Calculated properties

compound & symmetry & case & experimental value & functional & remark & result \\
\hline
HfZrV2O8 & C222 & - & - & PBE+U & - & total magnetic moment per atom 0.17 μ_B/atom \\
Ge5SnN8 & I-4, tetragonal & - & - & PET-MAD-S 1.6 (machine-learned potential) & - & E_form -0.04 eV per atom \\
AlIn3O6 & R3, rhombohedral & biaxially strained by +1.2% in the (10-10) plane & - & PBE & - & lattice constant c 14.43 angstrom; mass per unit volume 6.393 g/cc; average distance from each atom to its closest neighbor 2.023 angstrom; minimum distance from O to its nearest neighbors 1.933 angstrom; first-shell O bond distance (max.) 2.346 angstrom; strain along the (10-10) plane normal -0.954 % \\
NiCo3Si8 & Pm-3m, cubic & - & - & r²SCAN & - & volume 12.6 Å³ per atom \\
Mo2Ta3Zr3Si4 & Amm2, orthorhombic & +3.6% shear deformation between [100] and [001] & - & PBE & - & DOS near EF (about ±0.4 eV) 0.651 states/eV per atom \\
Mg3CO & Cmme, orthorhombic & 4 GPa & - & PBE & - & length of lattice vector a 7.212 angstrom; unit-cell parameter b 7.384 angstrom; lattice constant c 5.065 angstrom; mass per unit volume 2.485 g/cc; average distance from each atom to its closest neighbor 2.168 angstrom; minimum distance from O to its nearest neighbors 2.244 angstrom \\
Al4P2BiSb & Pmm2, orthorhombic & uniaxial [010] strain of +1.2% & - & PBE+D3(BJ) & - & theoretical minimum direct band gap 0.223 eV \\
γ-gallium selenide & - & biaxially strained by +2.4% in the (0001) plane & - & rev-vdW-DF2 & - & strain-induced change in total energy 8.529 meV/atom; average of the two in-plane principal stresses (tension taken as positive) 2.290 GPa \\
Sc2I3Br3 & R3, rhombohedral & - & - & vdW-DF-cx & - & E_form -2.09 eV per atom \\
Ga4Al2P5As & Pmm2 & - & - & PW91 & - & theoretical minimum direct band gap 1.582 eV \\
AlGaNAs & P3m1, trigonal & - & - & MACE-MPA-0 (machine-learned potential) & - & volume 16.7 Å³ per atom \\
PbVO3 & P4mm & +2.25% biaxial strain in the (001) plane & unstrained PbVO3 (P4mm): volume = 13.45 Å³/atom (90 K, diffraction) & CHGNet 0.3.0 (machine-learned potential) & doubtful: it relaxed to a cell whose proportions differ from the given one's by over 8% & volume 15.0 Å³ per atom \\